DFT results

## Sb2Te3 [Pnma]
r2SCAN+D3(BJ) results
computed smallest direct gap: 0.620 eV

## argutite (GeO2), under 4.5 GPa pressure
GW (G0W0 from PBE) results
computed smallest direct gap: 3.328 eV
measured: GeO2 (rutile, P42/mnm) at ambient pressure: band gap = 4.6 eV (single crystal, spectroscopic ellipsometry)

## BaPbZr2O6 [Pmm2, #25]
HSE06@PBE results
computed smallest direct gap: 4.942 eV

## wurtzite GaAs, biaxially strained by -3% in the (0001) plane
DFT-LDA results
remark: doubtful: the gap is so narrow that the bands may be crossed or inverted
computed smallest direct gap: 0.078 eV
measured: unstrained GaAs (F-43m): band gap = 1.4 eV (300 K)

## ordered AlTe0.5Se0.5 [R3m, #160]
PBE+D3(BJ) results
computed smallest direct gap: 1.261 eV

## BaZnOS [Cmcm, #63], -3% [100] uniaxial strain, lateral dimensions fixed
r2SCAN meta-GGA results
computed smallest direct gap: 3.179 eV

## zinc-blende GaP [F-43m]
B3LYP results
computed smallest direct gap: 3.051 eV
measured: smallest direct gap = 2.8 eV (zincblende, Γ15v to Γ1c)

## α-quartz SiO2 [P3221], -1.2% biaxial strain in the (0001) plane
HSE06@PBE results
computed smallest direct gap: 7.885 eV
measured: unstrained SiO2 (P42/mnm): optical gap = 8.75 eV (single crystal, 290 K, optical absorption threshold)

## BiPSeTe2, sheet
HSE03 results
computed smallest direct gap: 1.075 eV

## α-GeTe [R3m]
DFT-LDA results
computed smallest direct gap: 0.728 eV

## Y3NbO7 [Cmmm], at 10 GPa
GLLB-SC results
computed smallest direct gap: 5.051 eV

## LuSi2TaO8 [I-4, #82], biaxially strained by +1.2% in the (001) plane
HSE06@PBE results
computed smallest direct gap: 5.421 eV

## AlCl3 [C2/m, #12], biaxially strained by -2.4% in the (001) plane
DFT-LDA results
computed smallest direct gap: 4.943 eV

## cubic perovskite BaTiO3, (110) plane strained biaxially by +1.5%, remaining dimensions unchanged
HSE06 hybrid DFT results
computed smallest direct gap: 3.026 eV
measured: unstrained BaTiO3 (Pm-3m): band gap = 3.41 eV (thermal gap from high-temperature equilibrium conductivity (above 600 C), conductivity minimum vs PO2)

## TiO2 [P21/c, #14], with the lattice vectors of HfO2
HSE06 hybrid DFT results
remark: doubtful: a control may not isolate what it is meant to, or may not be quite as described
computed smallest direct gap: 4.184 eV
measured: unstrained TiO2 (anatase, I41/amd): smallest direct gap = 3.5 eV

## ordered GaTe0.25Se0.25S0.5 [P3m1, #156]
PBE0 results
computed smallest direct gap: 1.842 eV

## K2GaBO4 [F-43m, #216], under 7.5 GPa pressure
r2SCAN meta-GGA results
computed smallest direct gap: 4.580 eV

## ordered Sn0.5Si0.5O2 [Pc, #7], under uniaxial strain of +2% in the [010] direction
HSE06@PBE results
computed smallest direct gap: 5.159 eV

## ordered Ba0.5Ca0.5HfO3 [I-42m, #121], under 4.5 GPa pressure
DFT (PBE) results
computed smallest direct gap: 4.171 eV

## PtPdSe2S2 [P21/c, #14], biaxially strained by -0.8% in the (001) plane
DFT (PBEsol) results
computed smallest direct gap: 0.687 eV

## GeSiN2O [Cm, #8]
mBJ results
computed smallest direct gap: 4.816 eV

## ordered Zn0.25Cd0.75Se [P-43m, #215]
mBJ results
computed smallest direct gap: 2.001 eV

## Cd5ZnS5Se [P2, #3], under uniaxial strain of -1.5% in the [001] direction
HSE06@PBE results
computed smallest direct gap: 1.971 eV

## LuGaO3 [C2/m, #12]
HSE06@PBE results
computed smallest direct gap: 4.770 eV